{"compound": "ordered Sc0.25In0.25Al0.5N", "space_group": "R3m", "method": "DFT (PBEsol)", "volume per atom [Å³/atom]": 10.1}
{"compound": "In3Ga2Al2Sb7", "space_group": "R3m", "method": "DFT (PBEsol)", "formation energy [eV atom⁻¹]": -0.08}
{"compound": "ordered Sc0.25Ga0.25Al0.5N", "space_group": "Pmm2", "system": "(001) plane strained biaxially by +1.5%", "method": "hybrid DFT (HSE06)", "calculated minimum direct band gap [eV]": 3.861}
{"compound": "NiAlH6", "space_group": "R-3", "method": "PET-OMat-S (machine-learned potential)", "volume per atom [Å³/atom]": 8.0}
{"compound": "HfZrZnIn", "space_group": "P4mm", "system": "with the lattice vectors of HfTiZnIn", "method": "DFT (r2SCAN)", "density of states within about 0.2 eV of the Fermi energy [states/eV per atom]": 0.744, "mean magnitude of the group velocity on the Fermi surface [10⁵ m/s]": 3.216}
{"compound": "TlSe-type In0.5Ga0.5Te", "space_group": "I4/mcm", "method": "HISS", "calculated minimum direct band gap [eV]": 0.312}
{"compound": "bromellite (BeO)", "system": "(10-10) plane strained biaxially by -1%", "method": "LDA (VWN)", "calculated energy gap [eV]": 7.72, "experiment": "unstrained BeO (P63mc): band gap = 10.59 eV (ground-state structure, not zinc-blende)"}
{"compound": "TaW3Mo4", "space_group": "Pmmm", "method": "hybrid DFT (HSE06)", "volume per atom [Å³/atom]": 15.8}
{"compound": "ordered K0.5Rb1.5PdH2", "space_group": "Amm2", "system": "-1.6% uniaxial deformation along [010]", "method": "DFT (r2SCAN)", "strain energy [meV per atom]": 0.668, "tension-positive uniaxial stress [GPa]": -0.594}
{"compound": "Li2ZnPbO4", "space_group": "I-42m", "method": "DFT (r2SCAN)", "volume per atom [Å³/atom]": 12.2}
{"compound": "ordered Rb0.5K0.5NaSe0.25S0.75", "space_group": "I4mm", "method": "DFT (PBEsol)", "average electron effective mass [m0]": 0.27}
{"compound": "In4AlGaP2As4", "space_group": "Cm", "system": "(001) plane strained biaxially by -1.5%", "method": "DFT (PBEsol)", "strain energy [meV per atom]": 4.975, "average in-plane stress (tensile positive) [GPa]": -2.133}
{"compound": "FeIr3", "space_group": "P2/m", "method": "MS1", "density of states within about 0.4 eV of the Fermi energy [states/eV per atom]": 0.871, "largest local spin magnetic moment μ_spin [μ_B]": 3.126}
{"compound": "Ta2Nb2Pt", "space_group": "Cm", "system": "+2.4% uniaxial deformation along [010]", "method": "HISS", "density of states within about 0.2 eV of the Fermi energy [states/eV per atom]": 0.570, "strain energy [meV per atom]": 5.012, "tension-positive uniaxial stress [GPa]": 4.135}
{"compound": "zinc-blende AlP", "method": "DFT (r2SCAN)", "direction-averaged lattice contribution to the thermal conductivity at 300 K [W/m·K]": 105.9, "average lattice thermal conductivity of the isotopically pure crystal at 300 K [W/m·K]": 105.9, "experiment": "thermal conductivity = 0.9 W/(cm K), or 90 W/(m K) (zincblende)"}
{"compound": "HfGeO4", "space_group": "I-4m2", "method": "M11", "calculated energy gap [eV]": 10.43}
{"compound": "herzenbergite (SnS)", "system": "-1.5% uniaxial deformation along [010]", "method": "DFT (PBEsol)", "lowest optical phonon frequency at Γ (imaginary shown as negative) [cm^-1]": 38.46}
{"compound": "ordered W0.5Mo0.5Te0.5Se1.5", "space_group": "Pm", "method": "r2SCAN+rVV10", "average electron effective mass [m0]": 0.65}
{"compound": "Cd2Zr3O8", "space_group": "C2/m", "system": "uniaxial ε_[001] = -2.4%, ε⊥ = 0", "method": "DFT (r2SCAN)", "total (electronic + ionic) dielectric constant": 16.8}
{"compound": "Sc2Cd", "space_group": "P6_3/mmc", "method": "hybrid DFT (HSE06)", "calculated energy gap [eV]": 0.00}
{"compound": "Y3LuGaB3", "space_group": "Cm", "method": "DFT (r2SCAN)", "density [g/cm³]": 6.151, "avg. NN distance rNN [Å]": 2.314, "cell parameter a [Å]": 7.957, "unit-cell edge length b [Å]": 7.069, "c [Å]": 5.587, "β (conventional cell) [deg]": 110.9}
{"compound": "Rb2HOBr", "space_group": "P2_1/m", "system": "-0.5% uniaxial deformation along [001]", "method": "DFT (r2SCAN)", "largest Br–ligand distance in the first coordination shell [Å]": 3.930, "⟨ε⊥⟩ [%]": 0.155}
{"compound": "Cs2NaIrCl6", "space_group": "Fm-3m", "system": "-0.8% uniaxial strain along [110]", "method": "r2SCAN+D3(BJ)", "volume per atom [Å³/atom]": 26.6}
{"compound": "TlScF6", "space_group": "R-3", "system": "uniaxial ε_[0001] = +3.6%, ε⊥ = 0", "method": "DFT (PBEsol)", "lowest optical phonon frequency at Γ (imaginary shown as negative) [cm^-1]": 69.73, "ε∞ (isotropic average)": 2.502, "zero-frequency electronic refractive index (directional average)": 1.582, "optical birefringence (extraordinary minus ordinary)": 0.037}
{"compound": "NaHClBr", "space_group": "Cm", "system": "(100) plane strained biaxially by -0.75%", "method": "HISS+SOC", "calculated energy gap [eV]": 6.20}
{"compound": "ordered ZnSn0.5Si0.5As1.5P0.5", "space_group": "P1", "method": "DFT (LDA)", "hole conductivity effective mass (directional harmonic mean) [m0]": 0.134}
{"compound": "Bi3SbGe2O10", "space_group": "P1", "method": "DFT (r2SCAN)", "remark": "doubtful: two programs disagree under PBEsol", "hole conductivity effective mass (directional harmonic mean) [m0]": 3.076}
{"compound": "TaWRu4Rh2", "space_group": "P4/mmm", "method": "DFT (LDA)", "density of states within about 0.2 eV of the Fermi energy [states/eV per atom]": 0.827}
{"compound": "ε1-Cu3Ge", "system": "-1.5% uniaxial deformation along [001]", "method": "DFT (PBEsol)", "density of states within about 0.2 eV of the Fermi energy [states/eV per atom]": 0.267, "strain energy [meV per atom]": 0.875, "tension-positive uniaxial stress [GPa]": -1.732}
{"compound": "Pb2Zn3S2Se3", "space_group": "R3m", "method": "DFT (r2SCAN)", "volume per atom [Å³/atom]": 26.6}
{"compound": "V3Mo2", "space_group": "R-3m", "system": "under 12 GPa", "method": "AM05", "density of states within about 0.2 eV of the Fermi energy [states/eV per atom]": 0.794}
{"compound": "LaAg3Al2", "space_group": "P6/mmm", "method": "HSE12s+SOC", "volume per atom [Å³/atom]": 20.6, "experiment": "volume = 20.21 Å³/atom (diffraction)"}